Simulation summary

r2SCAN meta-GGA gives Ti3Sn7O20 (Cmmm) a mean atomic volume of 11.6 A^3/atom.
r²SCAN+U gives LaCu2O4 (lanthanum copper oxide) (C2/c, No. 15) a mean atomic volume of 12.1 A^3/atom.
r2SCAN meta-GGA gives Pr2CuSi (P21/m) a mean atomic volume of 24.9 A^3/atom.
r2SCAN meta-GGA gives Ba10Sb4O3 (I4/mmm, No. 139) a mean atomic volume of 33.6 A^3/atom.
r2SCAN meta-GGA predicts that RaHo2PdO5 (radium holmium palladium oxide) (P4/mbm, No. 127) has a mean atomic volume of 14.0 A^3/atom.
r2SCAN meta-GGA predicts that PbSc2Te4 (lead scandium telluride) (P2/m, No. 10) has a mean atomic volume of 32.9 A^3/atom.
HSE06 hybrid DFT predicts that CsHoZnTe3 (cesium holmium zinc telluride) (Cmcm, No. 63) has a mean atomic volume of 36.9 A^3/atom. Measurements on CsHoZnTe3 (Cmcm) find a volume of 35.31 Å³/atom (153 K, diffraction).
r2SCAN meta-GGA predicts that chalcopyrite BeGeAs2 has a mean atomic volume of 19.8 A^3/atom.
r2SCAN meta-GGA predicts that Mn2Fe4Ga2C (manganese iron gallium carbide) (P4/mmm, No. 123) has a mean atomic volume of 12.1 A^3/atom.
r2SCAN meta-GGA predicts that Y4ThN5 (yttrium thorium nitride) (C2/m, No. 12) has a mean atomic volume of 15.2 A^3/atom.
r²SCAN+rVV10 predicts that La3InTe6 (Cmc21) has a mean atomic volume of 36.6 A^3/atom.
r2SCAN meta-GGA predicts that Tm3GaC (thulium gallium carbide) (Pm-3m, No. 221) has a mean atomic volume of 21.4 A^3/atom.
r2SCAN meta-GGA predicts that BaNd2Mn2O7 (I4/mmm) has a mean atomic volume of 13.0 A^3/atom.
HSEsol gives α-BiBO (C2, No. 5) a mean atomic volume of 11.3 A^3/atom. In the lab, it shows a volume of 11.13 Å³/atom (diffraction).
r2SCAN meta-GGA predicts that trizirconium tetranitride (Cmcm, No. 63) has a mean atomic volume of 12.3 A^3/atom. When Zr3N4 (I-43d) is measured, the volume is 10.94 Å³/atom (diffraction).
r2SCAN meta-GGA gives In2AsTe (P4/mmm, No. 123) a mean atomic volume of 26.4 A^3/atom.
r2SCAN meta-GGA predicts that ZnBe3Se4 (zinc beryllium selenide) (P-43m, No. 215) has a mean atomic volume of 18.6 A^3/atom.
GGA-PBEsol gives intermetallic Sc2Mo (P4/nmm, No. 129) a mean atomic volume of 20.4 A^3/atom.
r²SCANh predicts that Cu2InBSe4 (I-42m, No. 121) has a mean atomic volume of 20.3 A^3/atom.
r²SCAN+U gives CaTa4VO12 (calcium tantalum vanadium oxide) (P1, No. 1) a mean atomic volume of 12.7 A^3/atom.
r2SCAN meta-GGA predicts that SrPt6P2 (Pa-3) has a mean atomic volume of 17.2 A^3/atom. In experiments on it, the volume is 16.90 Å³/atom (296 K, diffraction).
r²SCAN+rVV10 predicts that RbIn3S5 (rubidium indium sulfide) (P2/m, No. 10) has a mean atomic volume of 24.5 A^3/atom.
r2SCAN meta-GGA gives TmMoO4Cl (C2/m) a mean atomic volume of 16.6 A^3/atom.
r2SCAN meta-GGA predicts that BaZnGeSe4 (Ama2, No. 40) has a mean atomic volume of 29.4 A^3/atom.